DFT results

Formula  Space group  Case  Method  Remark  Result  measured
CdK2GeSe4  I-4, No. 82  (100) surface plane, film 3.8 angstroms in thickness  HISS  -  calculated lowest direct bandgap 2.875 eV  -
Ti2HfSiO8  Cmm2, No. 35  -  DFT (r2SCAN)  -  calculated lowest direct bandgap 2.121 eV  -
RhNaS2  P-3m1, No. 164  (10-10) surface plane, film 9.3 angstroms in thickness  HSE12s  -  calculated lowest direct bandgap 1.322 eV  -
HgCd4SeTe4  Imm2, No. 44  -  DFT (PBEsol)  -  calculated lowest direct bandgap 0.181 eV  -
BaNCOI  Pnma, No. 62  (001) surface plane, film 11.8 angstroms in thickness  HSE12s  -  calculated lowest direct bandgap 5.003 eV  -
AlMg2NaSe4  I-42m, No. 121  -  hybrid DFT (HSE06)  -  calculated lowest direct bandgap 3.575 eV  -
Cs2AgBiCl6  I4/m  (100) surface, 15.1 Å film  hybrid DFT (HSE06)  -  calculated lowest direct bandgap 3.050 eV  -
chalcopyrite AlLiTe2  -  -  HISS  -  calculated lowest direct bandgap 3.345 eV  -
SnZrHf2S8  C2/m, No. 12  sheet, 3L  r2SCAN+D3(BJ)-ATM+SOC  -  calculated lowest direct bandgap 1.495 eV  -
Ge2ZrF8  C2/m  sheet, 2 layers  hybrid DFT (HSE06)  -  calculated lowest direct bandgap 5.909 eV  -
AuFr5Br4  I4/mmm, No. 139  (100) surface plane, film 7.8 angstroms in thickness  hybrid DFT (HSE06)  -  calculated lowest direct bandgap 2.669 eV  -
Hg2Cd2MgTe5  Imm2, No. 44  (010) surface plane, film 6.9 angstroms in thickness  hybrid DFT (HSE06)  -  calculated lowest direct bandgap 1.805 eV  -
Si2Te2I  P-1, No. 2  -  SCAN  doubtful: the cells may differ in a second way, such as a distortion that only some of them made, so their differences needn't come from the stated change  calculated lowest direct bandgap 2.030 eV  -
Sc3AsTe3  P21/m, No. 11  (010) surface plane, film 9.9 angstroms in thickness  hybrid DFT (HSE06)  -  calculated lowest direct bandgap 0.724 eV  -
SrGeN2  I-42d, No. 122  (110) surface plane, film 4.0 angstroms in thickness  hybrid DFT (HSE06)  -  calculated lowest direct bandgap 2.506 eV  -
ordered MgSe0.5Te0.5  P4/mmm, No. 123  (110) surface plane, film 11.4 angstroms in thickness  HSEsol  -  calculated lowest direct bandgap 1.880 eV  -
Pb2AcNaS4  I4/mmm, No. 139  (100) surface plane, film 11.8 angstroms in thickness  HSEsol  -  calculated lowest direct bandgap 2.233 eV  -
CdK2O2  Pbcn, No. 60  (010) surface plane, film 12.3 angstroms in thickness  hybrid DFT (HSE06)  -  calculated lowest direct bandgap 2.190 eV  -
SbPS4  C2221  -  HISS+SOC  -  calculated lowest direct bandgap 3.148 eV  -
Cu2GeSe3  Cmc21, No. 36  (100) surface plane, film 17.5 angstroms in thickness  HSEsol  -  calculated lowest direct bandgap 1.156 eV  bulk Cu2GeSe3 (Imm2): band gap = 0.8 eV
ScTlGeCl6  -  (11-20) film, about 10 Å thick (on the ordered crystal's own axes), with F for the outermost Cl  N12-SX  -  calculated lowest direct bandgap 4.244 eV  -
SnMgSi2O6  R3, No. 146  sheet, 3L  HSEsol  -  calculated lowest direct bandgap 2.788 eV  -
SrH2S2  P-3m1, No. 164  sheet, number of layers: 1  r2SCAN+D4  -  calculated lowest direct bandgap 4.613 eV  -
NaLi2AsO4  Pmn21  (010) surface, 10.4 Å film  DFT (r2SCAN)  -  calculated lowest direct bandgap 4.796 eV  -
Cd4BeSSe4  R3m, No. 160  (11-20) surface plane, film 8.2 angstroms in thickness  hybrid DFT (HSE06)  -  calculated lowest direct bandgap 2.478 eV  -
Zr2Lu2O7  C2/m, No. 12  (110) surface plane, film 10.9 angstroms in thickness  hybrid DFT (HSE06)  -  calculated lowest direct bandgap 5.024 eV  -
ordered BeSe0.5Te0.5  I-42d, No. 122  (110) surface plane, film 7.6 angstroms in thickness  HSE03  -  calculated lowest direct bandgap 3.203 eV  -
HgAg2SiSe3Te  Cm, No. 8  -  hybrid DFT (HSE06)  -  calculated lowest direct bandgap 0.872 eV  -
Zn3Be2SSe4  Cm, No. 8  (010) surface plane, film 7.6 angstroms in thickness  HISS  -  calculated lowest direct bandgap 4.041 eV  -
ZnBeTe2  Pna21, No. 33  (010) surface plane, film 8.2 angstroms in thickness  hybrid DFT (HSE06)  -  calculated lowest direct bandgap 3.319 eV  -
MoTe2  P63mc, No. 186  -  hybrid DFT (HSE06)  -  calculated lowest direct bandgap 1.446 eV  MoTe2 (P63/mmc): smallest direct gap = 1.06 eV (spectroscopic ellipsometry)
Zn2Hg2MgSe5  I-4m2, No. 119  -  HISS  -  calculated lowest direct bandgap 1.703 eV; hole eff. mass (directional harmonic avg.) 0.287 mₑ  -